DFT results

| Crystal | Symmetry | Method | Volume [Å³ per atom] | experimental value |
|---|---|---|---|---|
| C2H14N2O6P2 | P2_1/c | r2SCAN+rVV10 | 8.6 | volume = 9.12 Å³/atom (293 K, diffraction) |
| Mg2Ir5InB2 | P4/mbm | r2SCAN | 13.7 | - |